Computed values

Nb₃As [Pm3̄n]
functional: r2SCAN+SOC
V/N: 17 Å³ per atom
expt.: Nb3As (P42/n): volume 17.22 Å³/atom (diffraction)

Mo₅Ge₂Si₃ [P4/mmm]
functional: r2SCAN+rVV10
V/N: 14 Å³ per atom

thallium(I) hexafluoroantimonate [R3̄m]
functional: PET-MAD-S 1.6 (machine-learned potential)
V/N: 17 Å³ per atom

B₂Al₄AsSb₅ [P3m1]
functional: BLYP
V/N: 27 Å³ per atom

Nb₃W₂Mo [P2/m]
functional: DFT (PBEsol)
V/N: 16 Å³ per atom

Ta2NbMn3Co3Ga3 [Imm2]
functional: MACE-MPA-0 (machine-learned potential)
V/N: 13 Å³ per atom

InB2As3 [I-4m2]
functional: PET-OMAD-S (machine-learned potential)
V/N: 18 Å³ per atom

Li₂Pd₃Zn [P4/mmm]
functional: r2SCAN meta-GGA
V/N: 13 Å³ per atom

Ga₃AlAs₄ [P4̄m2]
functional: DFT (PBEsol)
V/N: 23 Å³ per atom

CsCl-type CoSi [Pm-3m]
functional: MACE-MPA-0 (machine-learned potential)
V/N: 10 Å³ per atom

Cu₂MgSiSeTe₃ [Cm]
functional: r2SCAN meta-GGA
V/N: 26 Å³ per atom

HfSnO₄ [I4₁/amd]
functional: DFT-LDA
V/N: 13 Å³ per atom